First-principles data

| Formula | Symmetry | System | measured | Method | Remark | Top optical phonon [cm⁻¹] |
|---|---|---|---|---|---|---|
| ScMo5 | C2/m | -1.5% biaxial strain in the (001) plane | - | r²SCAN | without LO-TO splitting | 303 |
| NbNiIrPt | Pmmm, orthorhombic | - | - | PET-OMat-S (machine-learned potential) | without LO-TO splitting | 188 |
| Mn2AlSi2 | P-3m1, trigonal | - | - | r²SCAN | not the ground state; without LO-TO splitting | 457 |
| CsI2 | C2/m, monoclinic | shear strain of +4.5% between the [010] and [100] directions | - | MACE-MPA-0+D3(BJ) (machine-learned potential) | without LO-TO splitting | 173 |
| CsHO | Cmc2_1, orthorhombic | -3% biaxial strain parallel to (001) | - | PBEsol | without LO-TO splitting | 3313 |
| Ba2SrPbS4 | P2/m, monoclinic | at the lattice parameters of Ba2SrPbSe4 | - | r²SCAN | without LO-TO splitting | 211 |
| HfIn2 | P4/mmm, tetragonal | - | - | PET-MAD-S 1.6 (machine-learned potential) | without LO-TO splitting | 166 |
| Ru2CuAl | P4/mmm, tetragonal | - | - | AM05 | without LO-TO splitting | 358 |
| PbRuTeO6 | P312, trigonal | pressurized to 10 GPa | - | r²SCAN | without LO-TO splitting | 695 |
| AgBiOSe | P4/nmm, tetragonal | +1.5% biaxial strain parallel to (110) | - | r²SCAN | without LO-TO splitting | 405 |
| Ca4N2ClI | R-3m, rhombohedral | -1.2% biaxial strain parallel to (11-20) | - | HSE06 | without LO-TO splitting | 503 |
| Ag2CdSnSe2Te2 | Fmm2 | - | - | PET-OMAD-S (machine-learned potential) | without LO-TO splitting | 202 |
| Cd2Zn2S3Te | P3m1, trigonal | at the lattice parameters of Mg2Zn2S3Te | - | MACE-MPA-0 (machine-learned potential) | without LO-TO splitting | 328 |
| α-quartz SiO2 | P3221 | at 8 GPa | SiO2 (P3221) at ambient pressure: highest zone-centre phonon 1157 cm⁻¹ (1.5 K, infrared reflectivity fit) | PBEsol | without LO-TO splitting | 1121 |
| SrAl2S4 | I422, tetragonal | - | - | r²SCAN | without LO-TO splitting | 519 |
| InAl2N3 | Cmc2_1, orthorhombic | - | - | r²SCAN | without LO-TO splitting | 724 |
| YNi2In | P63/mmc | - | - | SevenNet-0 (machine-learned potential) | without LO-TO splitting | 170 |
| CaLaN4 | C2, monoclinic | - | - | PBEsol | without LO-TO splitting | 1479 |
| LaAg2InO4 | P-3m1, trigonal | - | - | HSE06 | without LO-TO splitting | 630 |
| SrAgO2 | Cmmm, orthorhombic | - | - | MACE-MPA-0 (machine-learned potential) | without LO-TO splitting | 401 |
| Bi2S2Se | R3m, rhombohedral | - | - | MACE-MPA-0+D3(BJ) (machine-learned potential) | without LO-TO splitting | 265 |
| NbVO5 | Ama2, orthorhombic | - | - | r²SCAN | without LO-TO splitting | 1053 |
| Fe3PtMn2 | Cmmm, orthorhombic | - | - | MACE-MPA-0 (machine-learned potential) | without LO-TO splitting | 222 |
| KZn4Sb3 | P4/mmm | - | - | PBEsol | without LO-TO splitting | 187 |